DFT results

We ran rev-vdW-DF2 on a 2D sheet of gamma-InSe (1 layer) and found that its ionization potential is 6.18 eV. When a 2D sheet of ordered Cd0.5Hg0.5Br2 [C2/m, no. 12] (2 layers) is calculated with r2SCAN+rVV10, the ionization potential is 7.33 eV. We ran PBEsol on NaTaO3(100) [Cmcm, no. 63] (3.6 Å film) and found that its ionization potential is 6.52 eV. When ordered Ba0.5Sr0.5HfO3(100) [I-42m, no. 121] (8.7 Å film) is calculated with PBEsol, the ionization potential is 5.84 eV. We ran HSE06@PBE on trirutile-type MgTa2O6(100) (9.5 Å film) and found that its ionization potential is 9.31 eV. When ordered Sc0.8Al0.2N(010) [Immm, no. 71] (6.6 Å film) is calculated with PBEsol, the ionization potential is 3.73 eV. When Li3AuS2(010) [Ibam, no. 72] (11.2 Å film) is calculated with PBE, the ionization potential is 4.15 eV. We ran PBE+D3(BJ) on a 2D sheet of α-HfNCl (2 layers) and found that its ionization potential is 6.16 eV. When cubic Li2S(110) (6.1 Å film) is calculated with HSE06, the ionization potential is 6.05 eV. When B4N3P(010) [Cm, no. 8] (5.4 Å film) is calculated with MS2, the ionization potential is 5.86 eV. We ran PBE+D3(BJ) on a sheet of 3R-MoS2 [R3m] (3 layers) (remark: doubtful) and found that its ionization potential is 5.16 eV. As measured, MoS2 (2H monolayer, P63/mmc) has an ionisation energy of 6.02 eV (monolayer, UPS). We ran PBEsol on the (11-20) surface of MgZnTe2 [R3m] (4.4 Å film) and found that its ionization potential is 5.68 eV. We ran PBEsol on 2H-SiC(10-10) [P63mc, no. 186] (8.0 Å film, hydrogen-capped) and found that its ionization potential is 4.96 eV. We ran LDA on zinc-blende BP(110) [F-43m, no. 216] (6.4 Å film) and found that its ionization potential is 5.90 eV. When wurtzite BeO(10-10) (9.3 Å film) is calculated with PBE, the ionization potential is 6.82 eV. When LiNbO3-type ZnTiO3(11-20) (5.1 Å film) is calculated with PBE, the ionization potential is 6.60 eV. We ran HSE06 on BAlN2(11-20) [P3m1, no. 156] (7.1 Å film) and found that its ionization potential is 5.72 eV. We ran PBE on ordered Mg0.5Zn0.5S0.5Se0.5(11-20) [P3m1, no. 156] (8.1 Å film) and found that its ionization potential is 6.11 eV. We ran HSE06@PBE on the (001) surface of Ag2CO3 [P21/m] (9.8 Å film) and found that its ionization potential is 7.29 eV. We ran HSEsol on ordered AlP0.5As0.25Sb0.25(11-20) [R3m, no. 160] (10.0 Å film) and found that its ionization potential is 5.40 eV. We ran HSE06@PBE on RbLiS(100) [P4/nmm, no. 129] (8.7 Å film) and found that its ionization potential is 4.42 eV. When a 2D sheet of Sb2S3 [C2/m, no. 12] (3 layers) is calculated with SCAN, the ionization potential is 5.97 eV. When MgGeO3(100) [C2/m, no. 12] (6.2 Å film) is calculated with PBEsol, the ionization potential is 7.90 eV. When MgC2(001) [I4/mmm, no. 139] (16.9 Å film) is calculated with LDA, the ionization potential is 6.96 eV.